Simulation summary

ω-Zr (space group P6/mmm, no. 191) / EAM (force field) (remark: without LO-TO splitting) / highest zone-center phonon frequency 196 cm⁻¹
α-TiCu4 / PET-OMat-S (machine-learned potential) (remark: without LO-TO splitting) / highest zone-center phonon frequency 258 cm⁻¹
In2SnS (space group I-42d) / r²SCAN (remark: without LO-TO splitting) / highest zone-center phonon frequency 223 cm⁻¹
SiGe (space group P63mc), +1% biaxial strain in the (10-10) plane, other dimensions held / GFN1-xTB (tight binding) (remark: without LO-TO splitting) / highest zone-center phonon frequency 323 cm⁻¹ [experimental value: Si0.5Ge0.5 (diamond-type random alloy, Fd-3m): highest zone-centre phonon = 490 cm⁻¹ (film, 300 K, Raman scattering)]
AuAlS2 (space group P2/c, no. 13), +1.5% uniaxial strain along [001] / PET-OMat-S+D3(BJ) (machine-learned potential) (remark: without LO-TO splitting) / highest zone-center phonon frequency 437 cm⁻¹
RuCuGa (space group P4/nmm, no. 129) / r²SCAN (remark: without LO-TO splitting) / highest zone-center phonon frequency 253 cm⁻¹
Hf2Nb2Al3 (space group P6/mmm) / HISS (remark: without LO-TO splitting) / highest zone-center phonon frequency 479 cm⁻¹
Ga4AlP4Sb (space group Imm2, no. 44), -1% biaxial strain in the (001) plane / GGA-PBEsol (remark: without LO-TO splitting) / highest zone-center phonon frequency 440 cm⁻¹
tetragonal zircon BiVO4 (space group I4_1/amd, no. 141), +2.25% biaxial strain in the (001) plane, other dimensions held / HSE (remark: without LO-TO splitting) / highest zone-center phonon frequency 878 cm⁻¹ [experimental value: unstrained BiVO4 (I41/amd): highest zone-centre phonon = 858 cm⁻¹ (Raman)]
AuAlF6 (space group R-3, no. 148) / GGA-PBEsol (remark: doubtful: the cells may be in different spin or electronic states, so their differences needn't come from the stated change; without LO-TO splitting) / highest zone-center phonon frequency 578 cm⁻¹
YNbO4 (space group P2_1/c, no. 14) / SevenNet-0 (machine-learned potential) (remark: without LO-TO splitting) / highest zone-center phonon frequency 756 cm⁻¹ [experimental value: YNbO4 (M fergusonite (monoclinic), C2/c): highest zone-centre phonon = 832 cm⁻¹ (Raman-active modes only, Raman spectroscopy)]
Heusler TiRu2Al (space group Fm-3m) / PET-OMAD-S (machine-learned potential) (remark: without LO-TO splitting) / highest zone-center phonon frequency 329 cm⁻¹
MnNiIrPt (space group Pmmm, no. 47) / r²SCAN (remark: without LO-TO splitting) / highest zone-center phonon frequency 247 cm⁻¹
AuGeBi (space group P3m1, no. 156) / GGA-PBEsol (remark: without LO-TO splitting) / highest zone-center phonon frequency 159 cm⁻¹
LaMgSi (space group I4_1md, no. 109) / PET-OMAD-S (machine-learned potential) (remark: without LO-TO splitting) / highest zone-center phonon frequency 385 cm⁻¹
MgLu2RhO6 (space group R-3, no. 148) / SevenNet-l3i5 (machine-learned potential) (remark: without LO-TO splitting) / highest zone-center phonon frequency 648 cm⁻¹
RhPdAs (space group F-43m, no. 216) / AM05 (remark: without LO-TO splitting) / highest zone-center phonon frequency 228 cm⁻¹
NaCl-type SnAs, at 1 GPa / PET-OMAD-S (machine-learned potential) (remark: without LO-TO splitting) / highest zone-center phonon frequency 101 cm⁻¹
VCu (space group Cmmm, no. 65) / GGA-PBEsol (remark: without LO-TO splitting) / highest zone-center phonon frequency 298 cm⁻¹
Mg5SSeTe3 (space group R3m, no. 160), +1.6% uniaxial strain along [0001], other dimensions held / GGA-PBEsol (remark: without LO-TO splitting) / highest zone-center phonon frequency 355 cm⁻¹
AcSCl (space group F-43m, no. 216), -0.5% biaxial strain in the (111) plane / GGA-PBEsol (remark: without LO-TO splitting) / highest zone-center phonon frequency 225 cm⁻¹
TaNbMo2C3 (space group R3m, no. 160) / PET-MAD-S 1.6 (machine-learned potential) (remark: without LO-TO splitting) / highest zone-center phonon frequency 690 cm⁻¹
SrMgNI (space group P-6m2, no. 187) / GGA-PBEsol (remark: without LO-TO splitting) / highest zone-center phonon frequency 466 cm⁻¹
Bi2O2Te (space group I4/mmm, no. 139), -0.8% biaxial strain in the (110) plane / GGA-PBEsol (remark: without LO-TO splitting) / highest zone-center phonon frequency 406 cm⁻¹
GaGeIO6 (space group P312, no. 149), on the lattice of GaPbIO6 / r²SCAN (remark: without LO-TO splitting) / highest zone-center phonon frequency 649 cm⁻¹
W3MoSe2Te6 (space group P3m1, no. 156), +1.2% uniaxial strain along [1-100] / rVV10 (remark: without LO-TO splitting) / highest zone-center phonon frequency 275 cm⁻¹
Ba3BeN2Se (space group P4/mmm) / HSE (remark: without LO-TO splitting) / highest zone-center phonon frequency 1145 cm⁻¹
Sr2In2O5 (space group I-42m) / r2SCAN+D4 (remark: without LO-TO splitting) / highest zone-center phonon frequency 669 cm⁻¹
fluorite-type NiSi2, +1% biaxial strain in the (001) plane / GFN1-xTB (tight binding) (remark: without LO-TO splitting) / highest zone-center phonon frequency 218 cm⁻¹
Ba2AuAlO4 (space group P4/mmm) / GGA-PBEsol (remark: without LO-TO splitting) / highest zone-center phonon frequency 631 cm⁻¹
Na2CoO2 (space group R-3m, no. 166) / r²SCAN (remark: without LO-TO splitting) / highest zone-center phonon frequency 471 cm⁻¹
La7Al (space group Fm-3m) / SevenNet-0 (machine-learned potential) (remark: without LO-TO splitting) / highest zone-center phonon frequency 102 cm⁻¹